Calculated properties

In the lab, MgB2 (P6/mmm) shows a volume of 9.68 Å³/atom (diffraction). We ran PBEsol+D3(BJ) on hexagonal MgB2 and found that its mean atomic volume is 9.2 Å3/atom.
We ran rigid-ion Morse (force field) on Sr2ZrTiO6 (P4/mmm) (at 6 GPa) and found that its mean atomic volume is 12.9 Å3/atom.
When HfMoN2 (P-6m2) (biaxially strained by +1.6% in the (10-10) plane) is calculated with GGA-PBEsol, the mean atomic volume is 10.9 Å3/atom.
Experimentally, Au2Pb (Fd-3m) has a volume of 20.75 Å³/atom (diffraction). When cubic Laves phase Au2Pb is calculated with r²SCAN, the mean atomic volume is 21.7 Å3/atom.
We ran GGA-PBE on Cs2SrPbCl6 (P4/mmm) and found that its mean atomic volume is 37.6 Å3/atom.
We ran GGA-PBEsol on Mo2Zr2TiN5 (R-3m) and found that its mean atomic volume is 10.4 Å3/atom.
Experiment gives ZrO2 (P21/c) a volume of 11.88 Å³/atom (diffraction). When ZrO2 (C2/m) is calculated with GGA-PBE, the mean atomic volume is 15.1 Å3/atom.
We ran r²SCAN on Sr3SiS (P3m1) and found that its mean atomic volume is 35.0 Å3/atom.
Experimentally, MgTe2 (Pa-3) has a volume of 28.89 Å³/atom (diffraction). When MgTe2 (R-3m) is calculated with PET-MAD-S 1.6 (machine-learned potential), the mean atomic volume is 32.4 Å3/atom.
When MgScS2I (I-4m2) is calculated with BLYP, the mean atomic volume is 28.4 Å3/atom.
When Nb5CN4 (P-6m2) is calculated with GGA-PBEsol, the mean atomic volume is 10.8 Å3/atom.
We ran GGA-PBE on Hg3As2 (Pn-3m) and found that its mean atomic volume is 28.5 Å3/atom.
We ran vdW-DF-cx on MgBr2 (P6_3/mmc) and found that its mean atomic volume is 32.2 Å3/atom.
As measured, SnSb (Fm-3m) has a volume of 28.79 Å³/atom (diffraction). We ran PET-MAD-S 1.6 (machine-learned potential) on NaCl-type SnSb and found that its mean atomic volume is 28.7 Å3/atom.
We ran vdW-DF-cx on Ge2SeTe (R-3m) and found that its mean atomic volume is 24.7 Å3/atom.
In experiments on unstrained CoFe (Pm-3m), the volume is 11.66 Å³/atom (diffraction). We ran r²SCAN on CoFe (P-6m2) (biaxially strained by -0.5% in the (0001) plane) and found that its mean atomic volume is 11.4 Å3/atom.
We ran r²SCAN on CsCl-type RhAl (P = 10 GPa) and found that its mean atomic volume is 12.7 Å3/atom.
We ran GGA-PBEsol on InBSb2 (R3m) (P = 3 GPa) and found that its mean atomic volume is 24.2 Å3/atom.
We ran GGA-PBE on Ti5Nb2N7 (C2/m) (+2.25% biaxial strain in the (010) plane) and found that its mean atomic volume is 10.2 Å3/atom.
When In3AlGa2N6 (P31m) (-1.5% [0001] uniaxial strain) is calculated with GFN1-xTB (tight binding), the mean atomic volume is 14.8 Å3/atom.
When In3Sb2As (P3m1) is calculated with GGA-PBE, the mean atomic volume is 34.2 Å3/atom.
When SnGeSiN4 (Pm) is calculated with PET-OMAD-S (machine-learned potential), the mean atomic volume is 13.0 Å3/atom.
When SnSiGe2 (P31m) is calculated with PET-OMat-S (machine-learned potential), the mean atomic volume is 25.9 Å3/atom.
We ran r²SCAN on AgCu2Sn (P-6m2) (-0.8% biaxial strain in the (0001) plane) and found that its mean atomic volume is 17.6 Å3/atom.